According to r2SCAN, ordered Ba0.5Sr0.5NbO3 (#123) has a volume of 13.5 Å3/atom.
According to r2SCAN, with HSE06's ε∞, Ca5V3O13 (P63/m) has a low-frequency dielectric constant of 10.1.
At the HSE06 level, In5P3S3 (#25) shows a smallest vertical energy difference, up to 5 eV, between the electron band and the next band near the conduction band edge in HSE06 of 1.10 eV.
According to r2SCAN, InCu2Sc2 (#127) has a magnetic moment of 0.00 Bohr magnetons per atom.
According to HSE06 with spin-orbit coupling where it matters, over all directions, Zn5K2As4 (#63) has an electron band mass of 0.18 m₀.
At the a learned potential, at 300 K with vibrations, on a structure that the potential relaxed and DFT didn't level, AlCu2S3 (#9) shows a volume at 300 K from a machine-learned potential including vibrational effects of 18.24 Å3/atom.
At the r2SCAN level, the (100) surface of Ba2As2O7 (P-1) shows an E_surf of 0.46 J/m².
According to r2SCAN, Pd7Mo (#12) has a volume of 14.8 Å3/atom.
According to HSE06, HgAg2SiSe4 (#121) has a maximum phonon frequency ω_max at Γ (HSE06, no NAC) of 416 cm⁻¹, an IR intensity of the strongest mode (HSE06) of 927 km/mol per formula unit, a volume-normalized sum of all IR mode intensities calculated with HSE06 of 8.04 km/mol per Å³, a HSE06-calculated ratio of the strongest infrared line's strength to the summed strength of all lines of 55 % and a ν (strongest IR line, HSE06) of 384 cm⁻¹.
According to r2SCAN+rVV10, Pt3Ba8P (#166) has a bulk modulus K of 16 GPa.
At the r2SCAN level, MnHoGe (#62) shows a hyperbolic bandwidth of 0.00 eV, a chroma C* of 3, a lightness L* of 72, an a* (CIE 1976 L*a*b*) of -2, a CIE 1976 colour parameter b* of -3 and a lowest plasma energy ħω_p over all polarisations of 1.82 eV.
According to r2SCAN+U, double perovskite In2MnNiO6 has a highest magnetic moment on any atom of 2.74 μ_B, a μ_0M_s of 0.56 T and an energetic preference for ferromagnetism over the lowest-lying alternative ordering of 9 meV per magnetic atom. Measurements on In2MnNiO6 (P21/c) find an ordered moment of 3 μB (for Mn, 1.5 K, neutron powder diffraction).
According to r2SCAN, with HSE06's ε∞, Ta2AlO6 (#136) has a low-frequency dielectric constant of 25.3.
At the r2SCAN level, Zn2NI (#62) shows an E_f of -0.34 eV/atom.
At the the Bethe-Salpeter equation for an X-ray absorption spectrum (on r2SCAN's bands) level, CuC2NH5I (#2) shows a BSE absorption cross-section at the first N K-edge peak of 1.63 Mb.
At the r2SCAN level, anhydrite (CaSO4) (Cmcm) shows a volume of 12.7 Å3/atom. When CaSO4 (Cmcm) is measured, the volume is 12.73 Å³/atom (diffraction).